Calculated properties

PBEsol+DMFT run on C40 CrSi2, -3% equibiaxial strain in (0001) finished: calculated band gap = 0.4 eV [observed: unstrained CrSi2 (hexagonal C40, P6222): band gap = 0.4 eV (quoted from earlier experiments)]
HSE06 run on orthorhombic GeC (Imm2, No. 44) finished: calculated band gap = 0.8 eV
HSE12+SOC run on BaLuCu2Ge2 (P-3m1) finished: calculated band gap = 0.0 eV
HSE06 run on orthorhombic AgCu2PS4 (Pmn21, No. 31), -0.8% equibiaxial strain in (001) finished: calculated band gap = 2.4 eV
r²SCAN0 run on rhombohedral Cd3ZnSeTe3 (R3m, No. 160) finished: calculated band gap = 2.2 eV
HSE06 run on tetragonal CoPt5 (P4/mmm, No. 123) finished: calculated band gap = 0.0 eV
HSE06 run on rhombohedral MgHg4Se5 (R3m, No. 160), at the lattice parameters of MgCd4Se5 finished: calculated band gap = 0.3 eV
PBEsol+DMFT run on NbO (Pm-3m), at 7.5 GPa finished: calculated band gap = 0.0 eV [observed: NbO (Pm-3m) at ambient pressure: band gap = 0 eV (a metal, no gap)]
HSE12+SOC run on BaSrCa2I8 (Immm) finished: calculated band gap = 4.6 eV
DD-RSH-CAM run on rhombohedral RbIrS2 (R-3m, No. 166), at the lattice parameters of KIrS2 finished: calculated band gap = 2.7 eV
rSCAN run on rhombohedral BaB2SiO6 (R-3, No. 148) finished: calculated band gap = 5.4 eV
DD-RSH-CAM run on monoclinic RbAgI2O6 (Pm, No. 6) finished: calculated band gap = 4.5 eV
BEEF-vdW run on half-Heusler HfPdSn (F-43m, No. 216), pressurized to 1.5 GPa finished: calculated band gap = 0.4 eV
HISS+SOC run on TaPd2Cu (I4/mmm) finished: calculated band gap = 0.0 eV
PBEsol+DMFT run on HfMnAuRh (F-43m) finished: calculated band gap = 0.0 eV
HSE03 run on rhombohedral Sn4SSeTe2 (R3m, No. 160), at the lattice parameters of Pb4SSeTe2 finished: calculated band gap = 0.5 eV
PBEsol run on 4H-ZnS (P63mc, No. 186), ε_[0001] = -0.5%, uniaxial finished: calculated band gap = 2.2 eV [observed: unstrained ZnS (4H, P63mc): band gap = 3.85 eV]
r²SCAN-L run on monoclinic Ca2CdZnSe2S2 (C2, No. 5) finished: calculated band gap = 2.1 eV
DD-RSH-CAM run on monoclinic CaGaH5 (P21, No. 4) finished: calculated band gap = 4.1 eV
HSE06 run on cubic perovskite RbTaO3, at the lattice parameters of KTaO3 finished: calculated band gap = 3.5 eV
PBEsol run on tetragonal Rb2MnI4 (I4/mmm, No. 139) finished: calculated band gap = 1.7 eV
LDA (VWN) run on orthorhombic Ba4SeTe3 (Cmmm, No. 65), +1.6% equibiaxial strain in (001) finished: calculated band gap = 1.5 eV
r²SCAN run on SrLaNO (R3m) finished: calculated band gap = 2.0 eV
HSE06 run on MgAg2GeS4 (I-42m) finished: calculated band gap = 2.0 eV